Task: estimate the r2SCAN meta-GGA result for cubic ordered CoGa0.5Al0.5 (No. 225).
Answer: mass density 7.74 g/cm³, ΔE vs. competing phases 2 meV per atom, cohesive energy per atom 4.33 eV/atom and N(E_F) 0.21 per eV per atom

Q: What does Boltzmann equation in r2SCAN+rVV10 give for hexagonal Ba4Br6O2 (No. 186) (temperature: 300)?
A: The average lattice thermal conductivity at room temperature (r2SCAN+rVV10) is 0.56 W/(m·K), the lattice thermal conductivity along the least conductive direction at room temperature (BTE, r2SCAN) is 0.53 W/(m·K), the highest-to-lowest directional ratio of lattice thermal conductivity κ_l at room temperature obtained by solving the BTE with r2SCAN force constants is 1.09, the average frequency-normalised phonon linewidth at room temperature (Boltzmann transport, r2SCAN) is 4.6 % and the relative coherence contribution to the lattice thermal conductivity at room temperature (BTE, r2SCAN) is 31 %.

Task: estimate the r2SCAN meta-GGA result for tetragonal AgAlSe4Si (No. 82).
Answer: atomic volume 25.5 Å3/atom

Task: estimate the r2SCAN, quasi-harmonic to first order result for Ag7Sn (Fm-3m).
Answer: α_V/3 at room temperature (r2SCAN) 22.2 ppm/°C, average Grüneisen parameter at room temperature (r2SCAN) 2.77 and (∂P/∂T)_V at room temperature (r2SCAN) 6.26 MPa/K

Q: What does r2SCAN+rVV10 give for SrCuSeF (P4/nmm)?
A: The net magnetic moment μ is 0.00 μ_B/atom.

Task: estimate the r2SCAN meta-GGA result for orthorhombic BrGeI (No. 62).
Answer: heat of formation -0.42 eV/atom

Task: estimate the HSE06 hybrid DFT result for rhombohedral Po2SbTl (No. 166).
Answer: calculated E_g 0.00 eV

Task: estimate the r2SCAN with spin-orbit coupling result for monoclinic CH3NH3SnCl3 (No. 6).
Answer: valence-band-edge Rashba constant calculated with r²SCAN 0.46 eV Å and valley splitting energy at the top of the valence band with the r2SCAN meta-GGA 0.000 meV

Task: estimate the r2SCAN meta-GGA result for MgNiAs (F-43m).
Answer: intrinsic resistivity at 300 K 16.1 μΩ·cm

Task: estimate the r2SCAN meta-GGA result for hexagonal C2LuMn (No. 194) (no spin).
Answer: mass density 9.74 g/cm³, cohesive energy per atom 5.87 eV/atom and N(E_F) 0.817 per eV per atom

Measurements on ZnGeP2 (I-42d) find a refractive index of 3.14 (at 2300 nm) and a size of the birefringence of 0.04 (chalcopyrite, approximate).
Q: What does r2SCAN, of the electrons alone, at long wavelengths give for chalcopyrite-type zinc germanium phosphide?
A: The refr. index is 3.250 and the birefringence magnitude is 0.040.

Task: estimate the r2SCAN+rVV10 result for cubic Ba3I3Sb (No. 221).
Answer: net magnetic moment μ 0.00 μ_B/atom

Task: estimate the r2SCAN meta-GGA result for tetragonal Cu2InZr2 (No. 127).
Answer: heat of formation -0.32 eV/atom

Q: What does PBEsol, for the best-conducting or the mean polarisation give for BaCuZnP2 (I-4m2) (wavelength: 633, thickness: 10)?
A: The lowest plasmon energy for the electric field along the most conductive direction or averaged over directions is 12.40 eV.

As measured, LaP3O9 (C2221) has a volume of 13.90 Å³/atom (diffraction).
Task: estimate the r2SCAN meta-GGA result for orthorhombic lanthanum metaphosphate (No. 20).
Answer: atomic volume 14.0 Å3/atom

Q: What does r2SCAN meta-GGA give for orthorhombic Ba3Ga2N4 (No. 52) (remark: without LO-TO splitting)?
A: The top zone-centre optical mode is 611 cm-1.